MACE-MPA-0+D3(BJ) (machine-learned potential) run on Zr2SOH2Br2 (space group Pm, no. 6), strained +3.6% in shear between [100] and [010] finished: E(ε) − E(0) = 4.465 meV atom⁻¹, shearing stress (τ) = 2.341 GPa
DFT (r2SCAN) run on Zr3O (space group P6322, no. 182) finished: a-axis lattice constant = 5.652 Å, lattice constant c = 5.197 Å, crystallographic density Dx = 6.691 g cm⁻³, mean nearest-neighbor separation = 2.274 Å, shortest center-to-vertex distance in the Zr coordination polyhedron = 2.274 Å, first-shell Zr bond distance (max.) = 2.274 Å [measured: Zr3O (P6322): a = 5.617, c = 5.185 Å (powder, doped, neutron diffraction)]
PET-OMat-S (machine-learned potential) run on AuAlS2 (space group I-42d, no. 122) finished: enthalpy of formation = -0.6 eV per atom
GFN1-xTB (tight binding) run on Ga2AlPAs2 (space group Imm2, no. 44) finished: volume = 23 Å^3/atom
DFT (r2SCAN) run on TiCrIr6 (space group P-6m2, no. 187) finished: enthalpy of formation = -0.5 eV per atom
PET-OMat-S (machine-learned potential) run on FeRu5Si4 (space group P4/mmm) (remark: not the ground state; without LO-TO splitting) finished: ω_max(Γ) = 452 cm-1
DFT (LDA) run on Pd2NiSi4 (space group C2/m, no. 12) (remark: doubtful: it includes the strain energy of another functional's geometry) finished: enthalpy of formation = -0.4 eV per atom
DFT (r2SCAN) run on CuMnO2 (space group P-1, no. 2), +1% uniaxial strain parallel to [100] finished: volume = 12 Å^3/atom [measured: unstrained CuMnO2 (C2/m): volume 11.38 Å³/atom (diffraction)]
DFT-PBEsol run on FeCo2Ni (space group P4/mmm, no. 123), at the lattice parameters of WCo2Ni finished: magnetization M = 1.6 μ_B/atom
PET-OMat-S (machine-learned potential) run on Co4Ga3Sn (space group P4/mmm, no. 123) finished: volume = 13 Å^3/atom
rVV10 run on Fe3CoNi2 (space group C2/m), on the lattice of Fe3CoPd2 finished: near-Fermi-level density of states (DOS, window half-width ≈ 0.2 eV) = 1.001 states/eV per atom, DOS spin polarization near EF = -66.83 %, largest atomic spin magnetic moment = 2.703 μB
LC-ωPBE run on CaS2C2O6Cl6 (space group R-3, no. 148) finished: calculated energy band gap = 12.4 eV
GLLB-SC run on SnCl2F (space group I4/mmm), at 4 GPa (remark: doubtful) finished: direction-averaged hole mass mh (harmonic mean) = 0.484 m_0
hybrid DFT (HSE06) run on SrScIr2Ga2 (space group P-3m1) finished: compression modulus = 85 GPa
hybrid DFT (HSE06) run on Y2OsPt3Si4 (space group P-4m2, no. 115), -2.4% (001) biaxial strain finished: volume = 16 Å^3/atom
MACE-MPA-0 (machine-learned potential) run on Ga7P4As3 (space group R3m) finished: enthalpy of formation = -0.4 eV per atom